Simulation summary

| formula | measured | functional | calculated smallest direct gap [eV] |
|---|---|---|---|
| antipolar orthorhombic zirconia | ZrO2 (monoclinic, P21/c): smallest direct gap = 5.3 eV (electron energy loss spectroscopy) | r2SCANh | 5.286 |